Calculations on PdInCl<sub>7</sub>(001) surface [C2/m] with r2SCAN+rVV10 yield a surface energy σ of 0.11 J m⁻².
Calculations on CrMn3NiSb4 [Pm] with r²SCAN yield an enthalpy of formation of -0.18 eV per atom.
With r2SCAN+rVV10, we obtain for NbRuBi(100) surface [F-43m] a surface energy σ of 1.99 J m⁻².
Calculations on Rh3Cu/Ir(111) at −0.3% strain, 180 °C with RPBE adsorption energies and vibrations in a desorption rate by detailed balance yield a desorption temp. of 490 K.
With r²SCAN, we obtain for ScCu<sub>2</sub>GeSi [I4mm] a volumetric mass density of 6.02 g cm⁻³, an energy relative to the most stable decomposition products of 28 meV per atom, a cohesion energy of 4.54 eV per atom and a density of states at the Fermi energy of 0.20 per eV per atom.
With RPBE, we obtain for Mn<sub>4</sub>CuSn<sub>2</sub>Sb<sub>2</sub>(001) surface [Pmm2] a DFT-RPBE adsorption energy E<sub>ads</sub> of C of 2.67 eV, a CO adsorption energy (RPBE) of -1.06 eV and a DFT-RPBE adsorption energy of atomic carbon minus that of CO of 3.73 eV.
With r²SCAN, we obtain for Y<sub>2</sub>BrF<sub>5</sub> [P-3] a G-modulus of 19 GPa and a modulus of elasticity of 49 GPa.
With r2SCAN+rVV10, we obtain for Ge<sub>3</sub>WN<sub>6</sub> [P-31m] (spin-restricted) an enthalpy of formation of -0.18 eV per atom.
With r²SCAN, we obtain for RbMgInF<sub>6</sub> [F-43m] a volumetric mass density of 4.12 g cm⁻³, an energy relative to the most stable decomposition products of 26 meV per atom and a cohesion energy of 4.32 eV per atom.
With BEEF-vdW, we obtain for Lu2YPt [Pnma] an enthalpy of formation of -0.69 eV per atom.
Calculations on a 4H-GaN epilayer (10 µm, 1E16 cm⁻³ doping) with GGA-PBEsol yield an energy relative to the constituent binaries of 3.4 meV per atom.
With r²SCAN, we obtain for D022 TaNi<sub>3</sub> [I4/mmm] an enthalpy of formation of -0.34 eV per atom.
Calculations on SnSbAsTe [F-43m] with a learned potential, which relaxed it where DFT didn't yield a volume of the structure optimised with an ML potential alone of 27.30 A^3/atom, a MLFF formation energy at the MLFF-optimized geometry of -0.088 eV per atom and an energy above hull after MLIP-only relaxation of 73 meV per atom.
Calculations on ScNiGa<sub>5</sub> [P4/mmm] with r²SCAN yield an atomic volume of 15.9 A^3/atom.
Calculations on TlCuBrCl2 [I4/mcm] with r2SCAN+rVV10 yield a net spin moment of 0.00 μB/atom.
With VASP (PBEsol with hybrid band edges), we obtain for Li-doped (10^17.3 cm⁻³) ZnTe alloyed with 40% MgTe and grown at 1000 °C with an anion share of 0.8 an acceptor level measured from the valence-band edge of 0.110 eV and a chemical potential excess over saturation of -0.884 eV.
Calculations on Ba2ZnAsN [P21/m] with HSE yield a calculated VBM–CBM gap of 1.32 eV.
Calculations on Al<sub>3</sub>InP<sub>4</sub> with a thickness of 1.15 µm and a doping concentration of 1 × 10¹⁵ cm⁻³ with VASP (PBE) yield a breakdown voltage of 69.3 V, an electron ionization threshold energy of 2.89 eV and an electron drift speed at breakdown of 0.687 10⁷ cm/s.
With r²SCAN, we obtain for Ba<sub>2</sub>CdAs<sub>2</sub> [Ibam] an atomic volume of 32.9 A^3/atom. Experimentally, Ba2CdAs2 (Cmc21) has a volume of 32.18 Å³/atom (150 K, diffraction).
Calculations on As-doped (10^20 cm⁻³) ZnTe alloyed with 3% CdTe and grown at 1000 °C with an anion share of 0.25 with VASP (PBEsol with hybrid band edges) yield a log10 of the hole concentration in cm⁻³ of 19.88, a log10 of the compensating charge density in cm⁻³ of 19.35 and a chemical potential excess over saturation of 0.227 eV.
With r2SCAN+rVV10, we obtain for ThIrTe(001) surface [P4/nmm] a work function φ of 5.67 eV.
With our DFT code (r2SCAN), we obtain for cation-first AlSb/GaSb at +0% strain with Ge–Ge pairs (remark: positive if it keeps its carrier in the second material) a VBO of 0.736 eV and a ΔE<sub>CB</sub> of 0.213 eV.
With VASP (PBEsol with hybrid band edges), we obtain for Al-doped 4H-SiC (N_Al = 10^18.9 cm⁻³, T<sub>growth</sub> = 2200 °C, anion share = 0.8) a log10 of the hole concentration in cm⁻³ of 16.54, a decimal logarithm of the solubility in atoms per cubic centimetre of 20.33 and a chemical potential excess over saturation of -1.17 eV.
With r2SCAN+rVV10, we obtain for BaPtBe [Cmce] an atomic volume of 23.7 A^3/atom.